First-principles data

* hexagonal MoP, +2.4% biaxial strain in the (0001) plane: PET-OMat-S (machine-learned potential) strain energy 17.77 meV/atom, mean in-plane stress σ∥ (positive = tensile) 8.088 GPa
* MnFePtNi [Pmmm], -1.5% uniaxial strain along [001]: PBEsol longest Pt–neighbour distance in the first coordination sphere 2.596 Å, average transverse strain 0.588 %
* In2GaAlP4 [R3m], +2.4% uniaxial strain along [11-20]: vdW-DF2 effective mass of electrons 0.10 m0
* Ag9InSn2 [P-6m2]: optB88-vdW mean atomic volume 20.0 Å³/atom
* Ga4TeSe3 [P3m1], -2% biaxial strain in the (0001) plane: PBE+D3(BJ) a-axis lattice constant 3.776 Å, cell parameter along the c axis 16.28 Å, density ρ 5.314 g/cm3, ⟨dNN⟩ 2.473 Å, smallest first-neighbour distance of selenium 2.475 Å, longest Se–neighbour distance in the first coordination sphere 2.478 Å
* NaMnO2 [P-1], at 4.5 GPa: r2SCAN+rVV10 net spin moment 0.00 Bohr magnetons per atom
* La3Al [Pm-3m], on the lattice of La3Sn: PET-OMat-S (machine-learned potential) bulk modulus 31 GPa
* TaReS4 [P-6m2]: revPBE (remark: doubtful: it includes the strain energy of another functional's geometry) formation energy -0.56 eV/atom
* In2Al2SbPAs2 [P1], P1 order with 67% unlike pairs: r2SCAN+D3(BJ) hole effective mass (harmonic mean over directions) 0.398 m0
* Ru: PBEsol mean atomic volume 13.3 Å³/atom [experimental value: volume 13.57 Å³/atom (diffraction)]
* ilmenite-type MgTiO3, +2% biaxial strain in the (0001) plane, other dimensions held: PET-OMAD-S (machine-learned potential) strain energy 11.19 meV/atom, mean in-plane stress σ∥ (positive = tensile) 8.453 GPa
* MoS2, 2D sheet, +2% uniaxial strain along a shortest lattice vector, other dimensions held: r²SCAN calculated lowest direct band-gap energy E_dir 1.678 eV
* InGaO3 [Cm], -3% biaxial strain in the (100) plane: PBE (remark: doubtful) hole effective mass (harmonic mean over directions) 2.333 m0
* Mo2S2SeTe [P3m1], -2% uniaxial strain along [11-20]: PET-MAD-S 1.6+D3(BJ) (machine-learned potential) strain energy 4.333 meV/atom, uniaxial stress (+ tensile, − compressive) -3.496 GPa
* MgZnO2 [Cm], -0.75% uniaxial strain along [100]: PBE0@PBE calculated energy gap 4.32 eV [experimental value: Mg0.5Zn0.5O (alloy): band gap 4.5 eV (film)]
* KBr [Fm-3m], on the lattice of KCl: HSE06@PBE calculated energy gap 5.96 eV [experimental value: unstrained KBr (NaCl structure, Fm-3m): band gap 7.5 eV (approximate value)]